First-principles data

When KPrSiS$_{4}$ (#4) is calculated with HSEsol, the ΔH$_{f}$ is -1.60 eV/atom.

When Pd$_{4}$Au$_{3}$Hg (#229) is calculated with DFT (PBE), the net magnetization is 0.00 Bohr magnetons per atom.

We ran DFT (PBE) on MoCl$_{3}$·H$_{2}$O (#2) and found that its calculated bandgap energy is 1.40 eV.

We ran DFT (r2SCAN) on Ba2Fe2O5 (C2) and found that its largest site-resolved magnetic moment is 3.43 Bohr magnetons, its saturation magnetization is 0.00 T and its energy gain of the FM state over the most stable alternative spin configuration is -331 meV per magnetic atom. Experimentally, BaFeO2.5 (monoclinic vacancy-ordered perovskite, P21/c) has an ordered moment of 3.8 μB (for Fe, 300 K, neutron powder diffraction).

We ran DFT (r2SCAN) on Ni3N (R-3c) and found that its net magnetization is 0.00 Bohr magnetons per atom.

When Ta$_{3}$Rh$_{4}$Al (#123) is calculated with DFT (PBE), the cell volume per atom is 15.4 Å^3/atom.

We ran DFT (PBE) on Na3RuO4 (P2/c) and found that its net magnetization is 0.00 Bohr magnetons per atom.

When La2AsTe (P63/mmc) is calculated with DFT (r2SCAN), the calculated density is 6.18 g cm⁻³, the decomposition energy ΔE$_{d}$ (compound minus competing phases) is -41 meV/atom, the cohesive energy per atom is 5.13 eV/atom and the D(E$_{F}$) is 0.54 per eV per atom.

When K2CoPdF6 (P4/m) (double counting: following, kelvin: 600) is calculated with PBEsol+DMFT at 600 K, the spectral weight on magnetic ions normalised to the total at the poorer edge of the DMFT energy gap, assigned 0 if there is no gap or a broad band sets it is 59 %.

When CaSiN$_{2}$ (#122) is calculated with a fit to the RPA's screening (on r2SCAN's bands), the inverse screening length is 1.43 Å⁻¹.

We ran r2SCAN+rVV10 on CaMn$_{2}$Bi$_{2}$ (#164) and found that its calculated density is 6.82 g cm⁻³, its decomposition energy ΔE$_{d}$ (compound minus competing phases) is 8 meV/atom and its cohesive energy per atom is 3.25 eV/atom.

We ran DFT (r2SCAN) on SrReRhSi$_{2}$ (#129) and found that its decomposition energy ΔE$_{d}$ (compound minus competing phases) is 65 meV/atom and its D(E$_{F}$) is 0.63 per eV per atom.

We ran r2SCAN+rVV10 on YIn3Cl6 (R-3) and found that its cell volume per atom is 31.8 Å^3/atom.

When V$_{2}$O$_{5}$ (#62) is calculated with r2SCAN+rVV10, the elastic shear modulus is 36 GPa and the Young modulus is 88 GPa.

When KPtGe$_{2}$ (#166) is calculated with r2SCAN+rVV10, the net magnetization is 0.00 Bohr magnetons per atom.

We ran DFT (r2SCAN) on CaCu5-type ThIr$_{5}$ and found that its net magnetization is 0.00 Bohr magnetons per atom.